Formula  Symmetry  System  measured  Functional  Remark  Result
N2 Ta1 Y1  Pnma, #62  (010) surface, t<sub>film</sub> = 8.0 Å  -  GGA-PBEsol  -  WF 3.5 eV
Heusler HfCu<sub>2</sub>Al  Fm-3m, #225  V<sub>Cu</sub><sup>0</sup> defect, 32-atom supercell, referenced to the pure elements  -  HSE  doubtful: it includes the strain energy of another functional's geometry  ΔE<sub>f</sub> 0.5 eV
Cu1 Zr8  I4/mmm, #139  (001) surface, t<sub>film</sub> = 8.4 Å  -  r²SCAN  -  WF 3.6 eV
Cu2 Pt1 Rh1  R3m, #160  (11-20) surface, t<sub>film</sub> = 6.6 Å  -  HSE  -  WF 4.6 eV
Ti3InN  Cmmm  -  -  r²SCAN  -  a-axis lattice constant 8.448 Å; lattice parameter b 11.70 Å; unit-cell parameter c 3.088 Å
paraelectric SbSI  -  -  a = 8.49, b = 4.16, c = 10.1 Å (diffraction, on the paper's own axes)  r²SCAN+D3(BJ)  -  a-axis lattice constant 8.657 Å; lattice parameter b 4.085 Å; unit-cell parameter c 10.25 Å
Si4C3Ge  Pmm2  N substituting for C (site 2 of 2), 1 in 12  -  r²SCAN  -  energy of substitution -1.2 eV
Fe3Co4Ni5  P2/m  neutral Fe-on-Co antisite (next to 1 Co, 4 Fe and 7 Ni), 24-atom cell  -  GGA-PBEsol  -  N(E) within ~0.4 eV of E<sub>F</sub> 0.892 states/eV per atom; spin polarisation in the vicinity of the Fermi level -39.38 %; cell spin magnetic moment 35.61 Bohr magnetons; largest atomic spin magnetic moment 2.692 Bohr magnetons
Pt3 Ti2  Cmcm, #63  (001) surface, t<sub>film</sub> = 9.2 Å  -  r²SCAN  -  mean distance to the closest neighbouring atom 2.581 Å; film thickness (nucleus to nucleus) 6.898 Å; shortest nearest-neighbor distance 2.563 Å
B1 Ge1 Nb2  P6<sub>3</sub>/mmc, #194  Ge<sub>B</sub><sup>0</sup> defect, 32-atom simulation cell  -  SCAN  doubtful  N(E) within ~0.4 eV of E<sub>F</sub> 0.438 states/eV per atom
Mo2 Nb1 Se5 Te3 Ti1  Pm, #6  -  -  r²SCAN+rVV10  -  volume per atom 23 Å^3/atom
Nb1 Sn1 Ta1  I4mm, #107  (100) surface, t<sub>film</sub> = 5.3 Å  -  r²SCAN  -  mean distance to the closest neighbouring atom 2.789 Å; film thickness (nucleus to nucleus) 3.904 Å; shortest nearest-neighbor distance 2.712 Å
Ni2Si  Pmmn  (010) surface, 3.8 Å film  -  r²SCAN  -  mean distance to the closest neighbouring atom 2.293 Å; film thickness (nucleus to nucleus) 2.146 Å; shortest nearest-neighbor distance 2.288 Å
GdBi2O4Cl  P4/mmm  S substituting for O, 1 in 16  -  GGA-PBEsol  -  cell spin magnetic moment 28 Bohr magnetons; largest atomic spin magnetic moment 6.775 Bohr magnetons
Co1 Pd1 V2  P4/mmm, #123  (110) surface, t<sub>film</sub> = 7.4 Å  -  GGA-PBEsol  -  N(E) within ~0.2 eV of E<sub>F</sub> 1.134 states/eV per atom
N1 O1 Ti4  I4<sub>1</sub>md, #109  -  -  GGA-PBEsol  doubtful: the cell is unstable against strain in DFT  elastic constant C<sub>11</sub> 401.1 GPa; elastic constant C<sub>12</sub> 111.9 GPa; elastic constant C<sub>13</sub> 110.4 GPa; elastic constant C<sub>33</sub> 424.1 GPa; elastic constant C<sub>44</sub> 151.7 GPa